* monoclinic MgGaAlSe<sub>2</sub>S<sub>2</sub> (C2): HSE06 V/N 23.7 Å^3/atom
* rhombohedral cadmium chloride (R-3m): r2SCAN+D3(BJ) V/N 24.7 Å^3/atom [measured: volume = 24.94 Å³/atom (diffraction)]
* monoclinic GeSi<sub>2</sub> (P2<sub>1</sub>/m): PBEsol V/N 20.8 Å^3/atom
* cubic platinum diselenide (Pa-3): PBEsol V/N 19.3 Å^3/atom [measured: PtSe2 (P-3m1): volume = 20.18 Å³/atom (diffraction)]
* monoclinic Hf<sub>4</sub>Ti<sub>2</sub>SiGe<sub>3</sub> (Cm): MACE-MPA-0 (machine-learned potential) V/N 18.0 Å^3/atom
* KRb3Te2Br8I4 (Pm): PET-OMAD-S+D3(BJ) (machine-learned potential) V/N 34.0 Å^3/atom
* monoclinic Mn<sub>3</sub>Fe<sub>3</sub>Sn<sub>2</sub> (Pm): PET-OMat-S (machine-learned potential) V/N 14.4 Å^3/atom
* tetragonal La<sub>2</sub>SbO<sub>2</sub> (I4/mmm): PBEsol V/N 22.3 Å^3/atom
* calcium metagermanate perovskite (Pnma): MACE-MPA-0 (machine-learned potential) V/N 10.8 Å^3/atom [measured: volume = 10.32 Å³/atom (diffraction)]
* zircon-type ytterbium orthovanadate: r2SCAN (remark: doubtful) V/N 12.9 Å^3/atom [measured: volume = 12.87 Å³/atom (diffraction)]
* tetragonal Na<sub>2</sub>GaAlO<sub>4</sub> (I-4): PBEsol V/N 12.6 Å^3/atom
* orthorhombic Au<sub>6</sub>Ag<sub>2</sub>Ge (Cmmm): r2SCAN V/N 17.9 Å^3/atom
* Ag8Sn (I4/mmm): HSE12s V/N 18.5 Å^3/atom
* rhombohedral MoPd<sub>2</sub> (R-3m): r2SCAN+rVV10 V/N 15.0 Å^3/atom
* orthorhombic MnNi<sub>5</sub> (Cmmm): PBEsol V/N 10.7 Å^3/atom
* SrZn3 (Pmmn): PET-OMAD-S (machine-learned potential) V/N 21.4 Å^3/atom